Calculated properties

formula; space group; case; theory; remark; result; expt.
hexagonal LaCl3; P63/m; -; vdW-DF-cx; -; mean atomic volume 26 Å³ per atom; -
AlB2P2As; P3m1; (11-20) face, slab thickness = 5.2 Å; r2SCAN+D3(BJ); doubtful: it includes the strain energy of another functional's geometry; surface formation energy 1.3 J/m²; -
S; P3_121; Sb_{S} center, 1/27 substitution; PBE; -; "total magnetic moment per cell 0.999 μ_B; maximum site-projected spin moment 0.311 μ_B"; -
Ni-In compound Ni2In3; P-3m1; -; LDA; -; ΔH_f -0.2 eV atom⁻¹; formation enthalpy = -104 kJ/mol (at 298 K)
Cd2HgSeTe2; P3m1; -; PBEsol; without LO-TO splitting; highest-frequency Γ mode without LO–TO splitting 180 cm^-1; -
thortveitite-type Mg2As2O7; -; (110) face, slab thickness = 15.5 Å; PBE; -; "mean nearest-neighbour (NN) spacing 1.773 angstrom; film thickness (nucleus to nucleus) 14.81 angstrom; shortest interatomic distance 1.697 angstrom"; -
GeSi5C6; P3m1; neutral C vacancy (site 4 of 6), 48-atom cell, from the pure elements; PET-OMAD-S (machine-learned potential); -; formation enthalpy 3.3 eV; -
K2Na3Cl5; I4/mmm; (100) surface, 8.4 Å film; PBE+D3; -; valence band maximum below the vacuum level 6.0 eV; -
rubidium zinc chloride RbZnCl3; P6_3/mmc; -; PBEsol; -; ΔH_f -1.5 eV atom⁻¹; -
Li2TaNbO6; R-3; (11-20) surface, 7.7 Å film; r2SCAN+D3(BJ)-ATM; -; valence band maximum below the vacuum level 7.2 eV; -
indium phosphide InP; -; (110) face, slab thickness = 10.4 Å; r2SCAN; -; electron affinity χ 4.0 eV; electron affinity = 4.4 eV ((110) face, derived from the photoelectric threshold)
InBNP; P3m1; (11-20) face, slab thickness = 6.8 Å; PBE; -; valence band maximum below the vacuum level 4.8 eV; -
B2NAs; P1; -; r2SCAN+D3(BJ); -; mean atomic volume 11 Å³ per atom; -
KHg2; Imma; (110) surface, 10.8 Å film; LDA; -; electron work function 3.1 eV; -
monoclinic KO3Cl; -; (010) face, slab thickness = 8.4 Å; r2SCAN; -; valence band maximum below the vacuum level 6.9 eV; -
MgZnCd2F8; Immm; -; PBE+D3; doubtful: it includes the strain energy of another functional's geometry; mixing enthalpy with respect to Cmmm MgCdF4 and Cmmm ZnCdF4 0.225 meV per atom; -